Simulation summary

HSE06 gives Sr2RuFeO6 (space group C2/m) (-0.5% uniaxial strain parallel to [100]) a largest atomic spin magnetic moment of 4.140 μ_B, an E_strain of 0.233 meV atom⁻¹ and a uniaxial stress (+ tensile, − compressive) of -1.248 GPa. LDA gives Be3HgSe4 (space group P-43m) a calculated minimum direct band gap of 1.747 eV. r²SCAN gives Tl2RuCl2Br4 (space group C2/m) a magnetization M of 0.22 μB per atom. PBEsol gives LaMnGe (space group Pmmn) (↑↓↑↓ spin order) a magnetization M of 0.00 μB per atom. LDA gives VHf3S4Te4 (space group P3m1) (+1.2% shear strain between [11-20] and [0001]) a magnetization M of 0.10 μB per atom. LDA predicts that ZnIrF6 (space group P-31c) has an electronic density of states near the Fermi level (within about 0.4 eV) of 0.701 states/eV per atom, a spin polarization P close to the Fermi level of -38.37 % and a largest atomic spin magnetic moment of 0.591 μ_B. SevenNet-0 (machine-learned potential) gives LiAg2 (space group Fd-3m) a compression modulus of 59 GPa. HSE06 predicts that MgHgZnS3 (space group Imm2) has an average volume per atom of 22.8 A^3/atom. MACE-MPA-0 (machine-learned potential) gives Fe2Co2Al7 (space group C2/m) (remark: without LO-TO splitting) an ω_max(Γ) of 438 cm-1. rev-vdW-DF2 gives TiNb2S2Se4 (space group P3m1) an electronic density of states near the Fermi level (within about 0.2 eV) of 0.834 states/eV per atom. PBEsol predicts that Ta2W3Nb2 (space group R-3m) has a formation enthalpy of -0.06 eV atom⁻¹. MVS predicts that C10H24Cu2N4O8 (space group P-1) (at p = 8 GPa) (remark: not the ground state; doubtful: the gap is so narrow that the bands may be inverted) has an electron effective mass m* of 2.43 m₀. HSE06 predicts that BaTa2S6 (space group C2/m) (+2% (100) biaxial strain) has an electron effective mass m* of 0.75 m₀. BEEF-vdW predicts that BaSrNb4O12 (space group P2/m) (+2.4% biaxial strain in (100), no Poisson relaxation) has an electron effective mass m* of 0.84 m₀. optB88-vdW gives B2 IrGa an energy per atom referenced to the Pnma structure of -67.80 meV atom⁻¹. Experimentally, TeSeO4 (P1) has a volume of 15.14 Å³/atom (diffraction). PBEsol predicts that TeSeO4 (space group Ima2) has an average volume per atom of 15.3 A^3/atom. r²SCAN predicts that CdSc2HfO6 (space group P-6m2) has a formation enthalpy of -3.01 eV atom⁻¹. HSE06 gives corundum-type Mg4Ta2O9 (+1.5% biaxial strain in (0001), no Poisson relaxation) a calculated E_gap of 5.85 eV. r2SCAN+rVV10 predicts that BaCuO2 (space group Cmmm) (+0.8% uniaxial strain parallel to [010]) has an average volume per atom of 15.1 A^3/atom. r²SCAN gives LaY2ScP4 (space group Imma) (-0.75% (001) biaxial strain) an average volume per atom of 23.0 A^3/atom. HSE06 predicts that CsTlIn2ICl3 (space group Pm) (on the lattice of RbTlIn2ICl3) has a calculated minimum direct band gap of 2.764 eV. r²SCAN predicts that Rb2AlGaS4 (space group C2) has a formation enthalpy of -1.35 eV atom⁻¹. PBEsol gives BaIn2 (space group Imma) a formation enthalpy of -0.55 eV atom⁻¹. SevenNet-l3i5 (machine-learned potential) predicts that Sr2NiO4 (space group Fd-3m) (remark: without LO-TO splitting) has an ω_max(Γ) of 512 cm-1. SCAN predicts that Sc2PdSb3 (space group P-4m2) (+1.5% (001) biaxial strain) has an electronic density of states near the Fermi level (within about 0.2 eV) of 0.657 states/eV per atom. HSE06+D3(BJ) predicts that TiBrI2 (space group Ama2) (+2% uniaxial strain parallel to [010]) has a largest atomic spin magnetic moment of 0.929 μ_B. MACE-MPA-0 (machine-learned potential) predicts that HfNbCoGe2 (space group C2/m) (+1% (001) biaxial strain) has an E_strain of 2.305 meV atom⁻¹ and a ⟨σ∥⟩ (tension positive) of 2.241 GPa. PBEsol gives KIF6 (space group R-3m) (remark: doubtful) an electron effective mass m* of 2.86 m₀. HSE06 gives HfZrIr2Co2Tl2 (space group P-4m2) an electronic density of states near the Fermi level (within about 0.2 eV) of 0.328 states/eV per atom, a spin polarization P close to the Fermi level of 48.50 % and a largest atomic spin magnetic moment of 1.733 μ_B. rVV10 predicts that NaLiTa2S4 (space group P-3m1) has a Debye temperature from elastic constants of 378.3 K. PBEsol predicts that Hf2Mo (space group C2/m) has a Debye temperature from elastic constants of 277.4 K. OFR2 predicts that Cr2HfZr2S8 (space group C2/m) (remark: doubtful: it includes the strain energy of another functional's geometry) has a formation enthalpy of -1.37 eV atom⁻¹.